Computed values

Ba2IrCuIn4 (Amm2) by PET-MAD-S 1.6 (machine-learned potential) -> volume 26 Å³ per atom
ordered Cs0.5Rb0.5KPtTe2 (C2), (010) in-plane biaxial strain of +0.5% by DFT-HSE06 -> volume 36 Å³ per atom
Mo2CrRuN4 (P3m1) by SevenNet-0 (machine-learned potential) -> volume 10 Å³ per atom
Y2Os2CGe2 (C2/m) by DFT-PBEsol -> volume 17 Å³ per atom
ordered NbCo2Al0.5Ga0.5 (P4/mmm), P4/mmm-type order, 33% pairs of dissimilar atoms by DFT-r2SCAN -> volume 13 Å³ per atom
Ta3Nb4Fe (P4/mmm), ferromagnetic (001) planes stacked antiferromagnetically by DFT-PBEsol (remark: doubtful: differences from other cells or methods may come from unequal k-meshes, smearings or other settings) -> volume 17 Å³ per atom
Ga4AlN2As3 (R3m), at a pressure of 5 GPa by DFT-PBEsol -> volume 17 Å³ per atom
LaZrAs2 (R-3m) by DFT-PBEsol -> volume 23 Å³ per atom
ordered WGe0.75Si1.25 (Cm) by DFT-PBEsol -> volume 14 Å³ per atom
ordered Ba0.5Ca0.5TiO3 (Amm2), (010) in-plane biaxial strain of +1.5% by DFT-r2SCAN -> volume 13 Å³ per atom
VRe2 (Fd-3m) by MACE-MPA-0 (machine-learned potential) -> volume 16 Å³ per atom
La4IrRh3Au2 (Cm), under uniaxial strain of +2.25% in the [100] direction by DFT-HSE06 -> volume 23 Å³ per atom
PdCu5Sn2 (Pmm2) by SevenNet-l3i5 (machine-learned potential) -> volume 15 Å³ per atom
MgCdPbHgSe4 (I-4), at a pressure of 1.5 GPa by DFT-r2SCAN -> volume 30 Å³ per atom
tetragonal pentaerythritol (C5H12O4), at a pressure of 6 GPa by HSE06+D3 -> volume 6 Å³ per atom [experimental value: C5H12O4 (I-4) at ambient pressure: volume = 7.49 Å³/atom (15 K, diffraction)]
K2BaSnI6 (R3), at a pressure of 1 GPa by DFT-HSE06 -> volume 47 Å³ per atom